Crystal; Symmetry; Case; Method; Remark; Result; lab value
Pb2CoTeO6; C2/m; neutral O vacancy (site 2 of 2), supercell size: 30 atoms; hybrid DFT (HSE06); -; "calculated widest gap near the Fermi level 3.356 eV; calculated gap between filled and empty levels 3.356 eV; net spin moment of the cell 9 μB; largest spin moment on one atom 2.680 μB"; -
CuGa5Te8; C2; neutral Te vacancy (site 3 of 4), supercell size: 42 atoms; DFT (LDA); -; "calculated widest gap near the Fermi level 0.227 eV; calculated gap between filled and empty levels 0.227 eV"; -
PbCd3S4; Pm; neutral O at an interstitial site, supercell size: 32 atoms; DFT (PBEsol); -; "calculated widest gap near the Fermi level 0.653 eV; calculated gap between filled and empty levels 0.000 eV"; -
In6AsSb5; C2; neutral Sb vacancy (site 3 of 5), supercell size: 36 atoms; hybrid DFT (HSE06); -; "calculated widest gap near the Fermi level 0.449 eV; calculated gap between filled and empty levels 0.000 eV"; -
CdHgTe2; P21/c; neutral Cd vacancy, 32-atom cell; DSH; -; "calculated widest gap near the Fermi level 1.249 eV; calculated gap between filled and empty levels 1.249 eV"; -
SnSi7C8; C2; neutral C-on-Si antisite (site 2 of 4), supercell size: 48 atoms; DFT (PBEsol); doubtful: the cell isn't fully relaxed; "calculated widest gap near the Fermi level 1.417 eV; calculated gap between filled and empty levels 1.417 eV"; -
MgBi4O8; P-1; neutral Bi vacancy (site 2 of 3), supercell size: 26 atoms; TPSS; -; "calculated widest gap near the Fermi level 0.257 eV; calculated gap between filled and empty levels 0.000 eV"; -
RbCuO; I4/mmm; K atom occupying a Rb lattice site, sublattice concentration 1/12; hybrid DFT (HSE06); -; "calculated widest gap near the Fermi level 2.758 eV; calculated gap between filled and empty levels 2.758 eV"; -
Ag2CdGeS4; Pmn21; Pb substituting for Ge, 1 in 4; HISS; -; "calculated widest gap near the Fermi level 1.905 eV; calculated gap between filled and empty levels 1.905 eV"; undoped Ag2CdGeS4 (orthorhombic): band gap 2.32 eV
Cs2Li4AsSb; Pmm2; Pb atom occupying a Li lattice site (next to 1 As, 3 Li and 2 Sb), sublattice concentration 1/16; hybrid DFT (HSE06); -; "calculated widest gap near the Fermi level 1.222 eV; calculated gap between filled and empty levels 0.000 eV"; -
MgZn7O8; I-4m2; Al substituting for Zn (site 2 of 2), 1 in 14; GAM; -; "calculated widest gap near the Fermi level 1.357 eV; calculated gap between filled and empty levels 0.000 eV"; -
β-Y2Si2O7; C2/m; Ti substituting for Si, 1 in 6; vdW-DF-C09; -; "calculated widest gap near the Fermi level 4.604 eV; calculated gap between filled and empty levels 4.604 eV"; -
Hg2As3Br; C2/c; Zn atom occupying a Hg lattice site, sublattice concentration 1/12; HSE12; -; "calculated widest gap near the Fermi level 1.666 eV; calculated gap between filled and empty levels 1.666 eV"; -
MgAg2SiSSe3; Cm; Cl atom occupying a Se lattice site (site 1 of 2), sublattice concentration 1/12; hybrid DFT (HSE06); -; "calculated widest gap near the Fermi level 1.116 eV; calculated gap between filled and empty levels 1.116 eV; net spin moment of the cell 1 μB; largest spin moment on one atom 0.254 μB"; -
O1-NiO2; P-3m1; -; rVV10; -; "calculated widest gap near the Fermi level 0.713 eV; calculated gap between filled and empty levels 0.713 eV"; -
Ga2Al3As5; Cm; -; DFT (PBEsol); -; "calculated widest gap near the Fermi level 1.269 eV; calculated gap between filled and empty levels 1.269 eV"; -
ScSnF5; C2/c; -; HISS; -; "calculated widest gap near the Fermi level 5.500 eV; calculated gap between filled and empty levels 5.500 eV"; -
rock-salt ZnO; -; Zr atom occupying a Zn lattice site, sublattice concentration 1/27; hybrid DFT (HSE06); -; "calculated widest gap near the Fermi level 2.304 eV; calculated gap between filled and empty levels 0.000 eV"; undoped ZnO (wurtzite, P63mc): band gap 3.44 eV (low temperature)
scheelite-type YVO4; I41/a; neutral Y-on-V antisite, 24-atom cell; DFT (PBEsol); -; "calculated widest gap near the Fermi level 1.970 eV; calculated gap between filled and empty levels 0.000 eV"; undoped YVO4 (zircon, I41/amd): band gap 3.8 eV (single crystal, optical absorption and reflectance)
YSc3Al2N6; P2/m; -; MS1; -; "calculated widest gap near the Fermi level 0.793 eV; calculated gap between filled and empty levels 0.793 eV"; -
SnPt2S2Se4; Cm; neutral Sn-on-Pt antisite (next to 6 Se), supercell size: 36 atoms; HSEsol; -; "calculated widest gap near the Fermi level 1.081 eV; calculated gap between filled and empty levels 1.081 eV"; -
MgCd6HgTe8; Pm; Br atom occupying a Te lattice site (site 7 of 8), sublattice concentration 1/16; DFT (PBEsol); -; "calculated widest gap near the Fermi level 0.376 eV; calculated gap between filled and empty levels 0.000 eV"; -
CsTlBr2; R-3m; Cl substituting for Br, 1 in 14; hybrid DFT (HSE06); -; "calculated widest gap near the Fermi level 4.161 eV; calculated gap between filled and empty levels 4.161 eV"; -
cubic BaF2; Fm-3m; neutral He at an interstitial site, supercell size: 24 atoms; AM05; -; "calculated widest gap near the Fermi level 6.960 eV; calculated gap between filled and empty levels 6.960 eV"; undoped BaF2 (cubic fluorite, Fm-3m): band gap 11.0 eV